{"compound": "ScOsGe", "space_group": "P-62m", "system": "(10-10) surface, 18.0 Å film", "method": "mBEEF", "calculated band gap [eV]": 0.0}
{"compound": "AlSe (aluminium monoselenide)", "space_group": "P6_3mc", "system": "2D sheet, 2 layers", "method": "LDA", "calculated band gap [eV]": 1.6}
{"compound": "Rh3CuGa4", "space_group": "I4/mmm", "system": "(100) surface, 4.0 Å film", "method": "r²SCAN", "calculated band gap [eV]": 0.0}
{"compound": "AgS2", "space_group": "Pa-3", "method": "HSE06", "calculated band gap [eV]": 0.0}
{"compound": "CeBr3 (cerium tribromide)", "space_group": "P6_3/m", "system": "(10-10) surface, 13.8 Å film", "method": "PBEsol", "remark": "doubtful: the gap is so narrow that the bands may be crossed or inverted", "calculated band gap [eV]": 0.1, "experimental value": "CeBr3 (P63/m): optical gap = 3.6 eV (film, lowest absorption peak)"}
{"compound": "SrPdNiGa5", "space_group": "Imm2", "system": "(010) surface, 17.8 Å film", "method": "HSE12s", "calculated band gap [eV]": 0.0}
{"compound": "Au2Ag3In2", "space_group": "C2/m", "system": "(100) surface, 9.6 Å film", "method": "OFR2", "calculated band gap [eV]": 0.0}
{"compound": "FeCo3", "space_group": "I4/mmm", "system": "(100) surface, 5.2 Å film", "method": "HSE06", "calculated band gap [eV]": 0.0}
{"compound": "KAgF6", "space_group": "R-3m", "system": "(11-20) surface, 3.8 Å film", "method": "HSE06", "calculated band gap [eV]": 3.8}
{"compound": "Cs2BiF6", "space_group": "Fm-3m", "system": "(111) surface, 5.4 Å film", "method": "HSEsol", "calculated band gap [eV]": 0.0}
{"compound": "BiSO3F", "space_group": "P21/m", "system": "(110) surface, 7.6 Å film", "method": "HSEsol+SOC", "calculated band gap [eV]": 3.9}
{"compound": "RuAl2", "space_group": "Fddd", "method": "HSE06", "calculated band gap [eV]": 0.6, "experimental value": "band gap = 0.3 eV (polycrystal, 95% dense, Arrhenius fit of resistivity above 500 K)"}